Calculated properties

GGA-PBE predicts that tetragonal aluminium (I4/mmm, No. 139) has a density of states within about 0.4 eV of the Fermi energy of 0.396 states/eV per atom, a direction-averaged Drude plasma frequency of 12.40 eV, an intraband plasma frequency ω_p (E ∥ ab) of 12.35 eV, a Drude plasma energy ħω_p along the c axis of 12.50 eV, a ρ × λ (directional average) of 5.080 10⁻¹⁶ Ω m² and a ρ_0λ within the basal plane of 5.105 10⁻¹⁶ Ω m². Measurements on Al (Fm-3m) find a plasma energy of 12.5 eV (298 K, intraband Drude strength, optical), a plasma energy of 14.76 eV (Drude fit to measurements, epsilon infinity taken as 1), a plasma energy of 14.98 eV and a product of resistivity and mean free path of 7.6 10⁻¹⁶ Ω m² (single crystal, by Fuchs' model, residual resistivity against thickness).